Calculated properties

Task: estimate the LAK result for cubic Laves phase Pt2Ho.
Answer: cell volume per atom 19.1 Å3/atom
In experiments on it, the volume is 18.19 Å³/atom (diffraction).

Q: What does r2SCAN+rVV10 give for CuLaOS (P4/nmm)?
A: The cell volume per atom is 16.6 Å3/atom.
When it is measured, the volume is 17.00 Å³/atom (diffraction).

Q: What does r²SCAN give for the La-Pt compound LaPt (Cmcm)?
A: The unit-cell edge length a is 3.989 Å, the b-axis lattice constant is 11.148 Å and the c is 4.547 Å.
When LaPt (Cmcm) is measured, a = 3.974, b = 11.037, c = 4.558 Å (on the paper's own axes).

Q: What does PBE0 give for wurtzite ZnO (P63mc)?
A: The formation energy is -1.55 eV per atom.
In the lab, it shows a formation enthalpy of -83.7 kcal/mol (zincite, 298 K).

Task: estimate the optB86b-vdW result for Mg3SrSiN4 (I4_1/a).
Answer: unit-cell edge length a 11.555 Å and c 13.564 Å
In the lab, it shows a = 11.495, c = 13.512 Å (293 K, diffraction).

Task: estimate the LDA result for bertrandite (Be4Si2O9H2).
Answer: formation energy -2.79 eV per atom

Q: What does PBE0 give for barium samarium titanium oxide (BaSm2Ti4O12) (Pm)?
A: The unit-cell edge length a is 12.142 Å, the b-axis lattice constant is 7.598 Å, the c is 22.492 Å and the angle β between lattice vectors a and c is 90.40 °.

Task: estimate the revPBE+D3 result for europium boride (EuB6) (Pm-3m).
Answer: spin magnetic moment μS on the europium atom 6.66 μ_B

Task: estimate the vdW-DF2 result for NaBa2Cu3S5 (C2/m).
Answer: formation energy -1.12 eV per atom

Task: estimate the DD-RSH-CAM with spin-orbit coupling result for Pb2V2O11Se2 (P-1) (on the r2SCAN structure).
Answer: calculated smallest direct gap 4.69 eV

Task: estimate the r2SCANh result for Cd12Ge17B8O58 (P-4).
Answer: calculated band gap 3.65 eV
Experiment gives Cd12Ge17B8O58 (phase not stated) a band gap of 4.27 eV (powder).

Q: What does r2SCAN+D4 give for γ-AlLiO2?
A: The longitudinal sound velocity is 8.12 km s⁻¹, the vT is 4.52 km s⁻¹ and the θ_Debye is 685 K.
In experiments on AlLiO2 (phase not stated), the Debye temperature is 676 K (calorimetric, low-temperature heat capacity).